Computed values

Calculations on beta-cristobalite silica in #122 ((001) plane strained biaxially by +1%) with GW (G0W0 from PBEsol) yield a calculated minimum direct band gap of 8.953 eV. In experiments on unstrained SiO2 (P42/mnm), the optical gap is 8.75 eV (single crystal, 290 K, optical absorption threshold).
Calculations on Zn2Au in #225 with GGA-PBEsol yield a DOS within ~0.2 eV of E_F of 0.356 states/eV per atom, a mean Fermi velocity ⟨v_F⟩ of 11.46 10⁵ m/s, a direction-averaged ω_p of 8.710 eV and a direction-averaged ρλ of 8.172 10⁻¹⁶ Ω m².
With r²SCAN, we obtain for fluorite-type PtSn2 in Fm-3m (+3% uniaxial strain along [111]) an atomic volume of 22.8 Å3/atom. Measurements on unstrained PtSn2 (Fm-3m) find a volume of 22.19 Å³/atom (diffraction).
With GGA-PBEsol, we obtain for ordered BaSe0.75S0.25 in #221 a compression modulus of 42 GPa.
Calculations on Ti2AlC MAX phase in P63/mmc with DFT-LDA yield a DOS within ~0.2 eV of E_F of 0.336 states/eV per atom.
With PBEsol on HSE06 bands with spin–orbit coupling, we obtain for ordered Sc0.5Al0.5N in #115 ((001) plane strained biaxially by +1%) (remark: doubtful) a mean mobility of electrons over crystal directions at 300 K of 288.3 cm2/V·s and an average in-plane electron mobility at 300 K (strain plane) of 306.3 cm2/V·s.
Calculations on half-Heusler NiTiSi (under uniaxial strain of -1.2% in the [001] direction) with GGA-PBEsol yield an atomic volume of 13.9 Å3/atom. When unstrained NiTiSi (Pnma) is measured, the volume is 13.19 Å³/atom (diffraction).
Calculations on ordered CaSe0.75S0.25 in #221 with GGA-PBEsol yield a compression modulus of 54 GPa.
With HSE, we obtain for ordered Hf0.75Ti0.25N in #123 a calculated bandgap of 0.00 eV.
With PBEsol+SOC, we obtain for ordered AlAs0.5Sb0.5 in #115 ((001) plane strained biaxially by +1%) an E_strained − E_unstrained of 1.416 meV atom⁻¹ and an avg. in-plane stress (+ = tension) of 0.885 GPa.
Calculations on K2PtBr4 in P4/mmm (+1% biaxial strain in the (001) plane) with LAK (remark: doubtful) yield an orientationally averaged effective hole mass (harmonic average) of 2.298 m_0.
With DFT-LDA, we obtain for AlGa2P3 in #119 (remark: doubtful: it includes the strain energy of another functional's geometry) a formation energy from the elements of -0.47 eV/atom.
Calculations on 3C-silicon carbide in #216 ((001) plane strained biaxially by +0.5%) with GGA-PBEsol yield an atomic volume of 10.5 Å3/atom. Measurements on unstrained SiC (F-43m) find a volume of 10.35 Å³/atom (diffraction).
With r²SCAN, we obtain for Cu3Au-type SnPt3 (ε_biax = +2% in the (001) plane, all other strains zero) a bulk resistivity × MFP, basal plane of 41.26 10⁻¹⁶ Ω m², a (ρλ)_c of 28.53 10⁻¹⁶ Ω m², an E_strained − E_unstrained of 18.23 meV atom⁻¹ and an avg. in-plane stress (+ = tension) of 8.430 GPa.
With GGA-PBEsol, we obtain for GaAlBa in #187 (remark: without LO-TO splitting) a highest phonon wavenumber at q = 0 (without LO–TO splitting) of 269 cm^-1.
Calculations on ZnSe (zinc selenide) ((001) plane strained biaxially by -2%) with Stillinger-Weber (force field) yield an atomic volume of 22.3 Å3/atom. Experimentally, unstrained ZnSe (F-43m) has a volume of 22.76 Å³/atom (diffraction).